CuZnAlAs2 (space group Pmmm)
functional: SevenNet-l3i5 (machine-learned potential)
lowest zone-centre optic mode frequency (negative when imaginary): 40.16 cm^-1

trigonal O8Te2Zr (space group P-3m1)
functional: PBE+D3(BJ)
theoretical density: 4.156 g/cc
avg. NN distance rNN: 1.846 angstrom
lattice constant a: 5.805 angstrom
lattice constant c: 6.496 angstrom
avg. NN distance at the Te site (4 neighbors): 1.829 angstrom

monoclinic F8GeSn (space group C2/m)
functional: PBE+D3(BJ)
bulk modulus: 38 GPa

anatase TiO2 (space group I41/amd), +2% uniaxial strain along [110]
functional: PBE
total energy per atom referenced to zero strain: 2.225 meV/atom
σ (uniaxial, tension positive): 3.233 GPa

tetragonal F11NaSrV2 (space group I4/m)
functional: r2SCAN
largest atomic spin magnetic moment: 1.020 μ_B

monoclinic GeMoSi5W2 (space group Cm)
functional: PET-OMat-S (machine-learned potential)
volume: 13.9 Å^3/atom

orthorhombic SSn (space group Pnma), -2.4% isotropic strain within the (010) plane
functional: PBEsol
remark: doubtful
average electronic part of the relative permittivity: 21.51
n∞ (orientational average): 4.638
measured: SSn (Pnma): refractive index = 3.6 (single crystal, doped, infrared reflectivity); unstrained SSn (Pnma): electronic permittivity = 19 (single crystal, along b, 300 K, oscillator fit to polarised far-infrared reflectivity)

orthorhombic CoCu (space group Pmmn)
functional: TPSS
remark: doubtful
mean magnitude of the group velocity on the Fermi surface: 3.156 10⁵ m/s

cubic Li3Pb (space group Fm-3m)
functional: MACE-MPA-0 (machine-learned potential)
remark: without LO-TO splitting
ω_max(Γ): 304 cm^-1

tetragonal O8TiZr3 (space group P-4m2), pressure: 4 GPa
functional: PBEsol
volume: 10.5 Å^3/atom

hexagonal O2Si (space group P6_222)
functional: CHGNet 0.3.0 (machine-learned potential)
volume: 14.1 Å^3/atom
measured: volume = 13.23 Å³/atom (diffraction)

GeS, 2D sheet
functional: LDA
remark: doubtful: it relaxed to a cell whose proportions differ from the given one's by over 8%
theoretical direct band gap: 1.580 eV

fcc Co, [111] axis strained uniaxially by +1.5%
functional: MACE-MPA-0 (machine-learned potential)
volume: 11.0 Å^3/atom
measured: unstrained Co (Fm-3m): volume = 11.13 Å³/atom (291 K, diffraction)

monoclinic HfSi4VW2 (space group Pm)
functional: PET-OMat-S (machine-learned potential)
remark: without LO-TO splitting
ω_max(Γ): 444 cm^-1

W
functional: r2SCAN+rVV10
density of states within about 0.2 eV of the Fermi energy: 0.386 states/eV per atom
mean magnitude of the group velocity on the Fermi surface: 8.567 10⁵ m/s
GH: 162.4 GPa
modulus of elasticity (Hill average): 417.7 GPa
elastic modulus C11: 555.8 GPa
elastic modulus C12: 209.5 GPa
measured: shear modulus = 160.6 GPa (293 K), Young's modulus = 410 GPa (bcc), C11 = 523.3 GPa (single crystal, 300 K, adiabatic), C12 = 205 GPa (cubic, single crystal, 298 K, adiabatic)

rhombohedral AgNa7O4 (space group R-3m)
functional: MACE-MPA-0 (machine-learned potential)
remark: without LO-TO splitting
ω_max(Γ): 479 cm^-1

orthorhombic O6Pb2TiZr (space group Pmm2)
functional: r2SCAN+rVV10
lowest zone-centre optic mode frequency (negative when imaginary): 11.78 cm^-1

hexagonal Ga2Th (space group P6/mmm), -0.75% isotropic strain within the (0001) plane
functional: PET-OMat-S (machine-learned potential)
total energy per atom referenced to zero strain: 1.498 meV/atom
avg. in-plane stress (+ = tension): -1.448 GPa

hexagonal CsF9K2Ni2 (space group P6_3/mmc)
functional: r2SCAN
largest atomic spin magnetic moment: 1.010 μ_B

triclinic C5HfNb2Ta2 (space group P-1), P-1 site ordering
functional: AM05
remark: doubtful: it includes the strain energy of another functional's geometry
E_f: -0.76 eV per atom

Sb2WO6 (space group Aea2), +1.5% biaxial strain in the (010) plane
functional: HSE06@PBE
theoretical bandgap: 2.41 eV
measured: Sb2WO6 (P-1): band gap = 2.42 eV (nanostructure, UV-vis absorption edge of a suspension)

rhombohedral Al3GaS6 (space group R3)
functional: WC
harmonic mean of the directional hole effective masses: 0.662 mₑ

monoclinic Al6SSe5 (space group Cm)
functional: PBE+D3(BJ)
theoretical density: 3.387 g/cc
avg. NN distance rNN: 2.419 angstrom
lattice constant a: 16.35 angstrom
unit cell dimension b: 3.706 angstrom
lattice constant c: 11.78 angstrom
conventional unit cell angle β: 126.0 deg

monoclinic AlN2Sc (space group Cm)
functional: r2SCAN
lattice constant a: 10.04 angstrom
unit cell dimension b: 3.022 angstrom
lattice constant c: 8.683 angstrom
theoretical density: 4.191 g/cc
avg. NN distance rNN: 2.082 angstrom
conventional unit cell angle β: 115.5 deg